Simulation summary

orthorhombic iron(III) niobate in Cmmm, #65 by DFT-HSE06 (remark: not the ground state) => G_VRH 103.7 GPa, isotropic Young's modulus in the Voigt–Reuss–Hill (VRH) scheme 267.3 GPa, maximum spin magnetic moment on a single atom 4.197 Bohr magnetons, isotropic Poisson ratio (VRH) 0.289, longitudinal sound velocity v_l (polycrystalline) 8.105 km s⁻¹, aggregate shear-wave velocity V_S 4.414 km s⁻¹
Cd3Mg2SeTe4 in I-4m2 by DFT-PBEsol => mean atomic volume 32 Å3/atom
trigonal Nb2Ta3MoC3 in P3m1, #156 by PET-OMat-S (machine-learned potential) => elastic stiffness coefficient c44 79.13 GPa, isotropic Poisson ratio (VRH) 0.305, longitudinal sound velocity v_l (polycrystalline) 5.676 km s⁻¹, aggregate shear-wave velocity V_S 3.005 km s⁻¹, θ_D from the mean sound velocity 416.6 K
cubic Ba6GeO8 in Fm-3m, #225 by DFT-HSE06 => mean atomic volume 20 Å3/atom
tetragonal Nb2V in I4/mmm, #139 by PET-OMAD-S (machine-learned potential) => G_VRH 14.97 GPa, isotropic Young's modulus in the Voigt–Reuss–Hill (VRH) scheme 43.47 GPa, elastic stiffness coefficient c11 207.1 GPa, elastic stiffness coefficient c12 123.7 GPa, elastic stiffness coefficient c13 119.7 GPa, elastic stiffness coefficient c33 210.6 GPa
ilmenite-type MnNiO3 in R-3 by MS1 => mean atomic volume 9 Å3/atom
Ag2CuPS4 in I-4 by rSCAN => hole effective mass m_h* harmonically averaged over directions 0.899 m0
tetragonal B7N5P2 in I-4m2, #119, 20 GPa by DFT-r2SCAN => relative change in volume ΔV/V_0 -5.979 %
cubic RhNbSb in F-43m, #216 by r2SCAN-L => DOS near E_F (about ±0.4 eV) 0.906 states/eV per atom, spin polarization near the Fermi level 54.34 %, maximum spin magnetic moment on a single atom 0.743 Bohr magnetons
cubic VSi in P213, #198, constrained to the CrSi lattice by DFT-r2SCAN => DOS near E_F (about ±0.2 eV) 0.405 states/eV per atom
rhombohedral Hg4S3Te in R3m, #160 by DFT (LDA) => mean atomic volume 27 Å3/atom
triclinic Al2Cd2CaSe6 in P1, #1 by DFT-r2SCAN => mean atomic volume 29 Å3/atom
triclinic Ba2Te2SeS in P1, #1, +2.4% biaxial (001) strain at constant perpendicular cell length by DFT-HSE06 => lowest Γ-point phonon frequency excluding acoustic modes (imaginary reported as negative) 27.98 cm^-1
tetragonal AlTlLi2Se4 in I-4, #82, (001) in-plane biaxial strain of -2% by DFT-PBEsol (remark: without LO-TO splitting) => highest optical phonon frequency at Γ 386 cm^-1
tetragonal Ga3Ti4Y4Ge in I4mm, #107, constrained to the Y4Ti4Si3Ge lattice by DFT-HSE06 => DOS near E_F (about ±0.4 eV) 0.712 states/eV per atom
monoclinic CaSi2O5 in C2/c, #15, constrained to the CaGe2O5 lattice by DFT-r2SCAN => lowest Γ-point phonon frequency excluding acoustic modes (imaginary reported as negative) 110.0 cm^-1, mean electronic dielectric constant ε_∞ 3.108, orientationally averaged refractive index in the long-wavelength limit 1.763
tetragonal Zn3PbO4 in P-4m2, #115 by revTPSS => formation energy from the elements -1.2 eV/atom
tetragonal Ga2InNaS4 in I4/m, #87 by MS1 => electron effective mass 0.55 m0
trigonal InSrGeH in P3m1, #156 by DFT-r2SCAN => theoretical VBM–CBM gap 0.8 eV
monoclinic GaNaSe2O8 in C2/m, #12, constrained to the AgGaSe2O8 lattice by DFT-r2SCAN => ε_s 8
hexagonal LaHI2 in P63/mmc, #194 by HSE06+D3(BJ) => theoretical minimum direct band gap 3.940 eV, hole effective mass m_h* harmonically averaged over directions 2.041 m0
AgInTe2O8 in C2/m by DFT-r2SCAN => lowest Γ-point phonon frequency excluding acoustic modes (imaginary reported as negative) 51.89 cm^-1
cubic AlPt2 in Fm-3m, #225, constrained to the Au2Al lattice by DFT-PBEsol => DOS near E_F (about ±0.2 eV) 0.336 states/eV per atom, average electron speed at the Fermi level 9.163 10⁵ m/s
tetragonal Ga7PAs6 in I-4m2, #119 by DFT (LDA) => theoretical VBM–CBM gap 0.5 eV
orthorhombic cesium iodate in Pmn21, #31 by evGW0@r2SCAN => theoretical VBM–CBM gap 4.7 eV [experiment: CsIO3 (R3m): band gap 4.2 eV (powder)]
Hf2V2N3 in Imm2 by DFT-HSE06 => DOS near E_F (about ±0.2 eV) 0.398 states/eV per atom
orthorhombic GaTi3 in Cmcm, #63, constrained to the Ti3Si lattice by r2SCAN+rVV10 (remark: doubtful: the average over energy may be far from the value at the Fermi level itself, and can even change the other way) => DOS near E_F (about ±0.2 eV) 0.763 states/eV per atom
hexagonal TiSTe in P-6m2, #187, 6 GPa by DFT-r2SCAN => DOS near E_F (about ±0.2 eV) 0.692 states/eV per atom, spin polarization near the Fermi level 30.97 %, maximum spin magnetic moment on a single atom 0.194 Bohr magnetons
monoclinic NiCuO2 in C2/m, #12, (001) in-plane biaxial strain of +1% by DFT-r2SCAN (remark: doubtful) => mean atomic volume 10 Å3/atom
tetragonal ZnAgCd2Ba in I4mm, #107 by SevenNet-l3i5 (machine-learned potential) => G_VRH 10.37 GPa, isotropic Young's modulus in the Voigt–Reuss–Hill (VRH) scheme 28.48 GPa, elastic stiffness coefficient c11 50.56 GPa, elastic stiffness coefficient c12 22.08 GPa, elastic stiffness coefficient c13 37.40 GPa, elastic stiffness coefficient c33 54.34 GPa
YLuGe2O7 in C2 by r2SCAN+D3(BJ) => mean atomic volume 14 Å3/atom
triclinic CdMg5S2Se4 in P1, #1 by DFT-PBEsol => formation energy from the elements -1.2 eV/atom